Computed values

[r²SCAN] ordered Al0.5Ga0.5N [Pmc21, No. 26]: theoretical band gap = 3.56 eV
[HSE06] stannite Cu2CdSiTe4 [I-42m, No. 121]: theoretical band gap = 1.24 eV
[GW (G0W0@PBE)] zinc-blende GaP, biaxially strained by +0.8% in the (001) plane: theoretical band gap = 1.95 eV [measured: unstrained GaP (F-43m): band gap 2.26 eV (300 K)]
[MS2] SnGeSi2O8 [Immm]: theoretical band gap = 2.85 eV
[HSE06@PBE] BiSb5Se9, ultrathin sheet, +0.8% in-plane uniaxial strain perpendicular to the shortest lattice vector: theoretical band gap = 1.00 eV
[GGA-PBEsol] ordered NiHf0.5Ti0.5O3 [R3, No. 146], biaxially strained by -1.6% in the (0001) plane: theoretical band gap = 0.81 eV
[HSE06@PBE] B2AlN3 [Imm2, No. 44]: theoretical band gap = 4.38 eV
[RPBE] spinel CdGa2O4 [Fd-3m, No. 227], under biaxial strain of +1% in the (001) plane, other dimensions fixed: theoretical band gap = 1.83 eV [measured: unstrained CdGa2O4 (Fd-3m): band gap 3.5 eV (powder, diffuse reflectance)]
[GW (G0W0@PBE)] ordered GaSe0.75S0.25 [P3m1, No. 156]: theoretical band gap = 1.81 eV
[GGA-PBEsol] CdCl2, sheet: theoretical band gap = 3.99 eV
[WC] Cd3SeTe2 [Imm2], -1.5% biaxial strain in the (010) plane: theoretical band gap = 0.50 eV
[r²SCAN] CsBiF4 [R-3m, No. 166], at 1.5 GPa: theoretical band gap = 5.18 eV
[GGA-PBE] NbCo4Ni3Si4 [Pm, No. 6]: theoretical band gap = 0.00 eV
[GGA-PBEsol] BeCo2Si [Fm-3m, No. 225], in the unit cell of MnCo2Si: theoretical band gap = 0.00 eV
[LDA] YSc2N3 [C2/m, No. 12], under biaxial strain of +3% in the (100) plane, other dimensions fixed: theoretical band gap = 0.00 eV
[HSE06] SnSi5 [P3m1, No. 156]: theoretical band gap = 0.64 eV
[GGA-PBE] Nb5C2N3 [R-3m, No. 166], under biaxial strain of +1% in the (10-10) plane, other dimensions fixed: theoretical band gap = 0.00 eV
[PBE0] ordered Ge0.75Si0.25 [P-3m1, No. 164], biaxially strained by +2% in the (11-20) plane (remark: doubtful: the step to a band edge, which was taken from another method's bands, may not hold here): theoretical band gap = 0.00 eV
[r²SCAN] Ti4CoNi3Si4 [Pm]: theoretical band gap = 0.00 eV
[GGA-PBEsol] GaBNSb [R3m], at 9 GPa: theoretical band gap = 0.00 eV
[GW (G0W0@LDA)] CsPbClBr2 [P4/mmm, No. 123], at 2 GPa: theoretical band gap = 2.53 eV [measured: CsPbClBr2 (phase not stated) at ambient pressure: band gap 2.57 eV (polycrystal)]
[GGA-PBEsol] Ti3Ta3C4N2 [P4mm, No. 99], sheared by +3.6% between the [110] and [001] axes: theoretical band gap = 0.00 eV
[HSE06@PBE] cotunnite-type SrH2 [Pnma, No. 62], biaxially strained by -2.4% in the (001) plane: theoretical band gap = 4.15 eV
[HSE06] KScTi2O6 [P4/mmm, No. 123], in the unit cell of KScNb2O6: theoretical band gap = 2.70 eV
[PBE0@PBE] CaMg2Sb2 [P-3m1, No. 164], +2.4% strain along [1-100], no Poisson relaxation: theoretical band gap = 1.89 eV
[SCAN] WS2, ultrathin sheet: theoretical band gap = 1.95 eV
[GGA-PBEsol] DyAl [Pm-3m, No. 221]: theoretical band gap = 0.00 eV
[GGA-PBEsol] TiNbCu3 [I4mm, No. 107], biaxially strained by +0.5% in the (001) plane: theoretical band gap = 0.00 eV
[LDA] IrWO4 [Cmmm, No. 65], at 5 GPa: theoretical band gap = 0.00 eV
[LDA] half-Heusler YNiSb: theoretical band gap = 0.31 eV
[r²SCAN] 2H-Ge (remark: doubtful: so small a gap may close between the k-points): theoretical band gap = 0.08 eV
[GGA-PBEsol] Fe13Pt3 [P4/mmm], on the lattice of Fe13Co3: theoretical band gap = 0.00 eV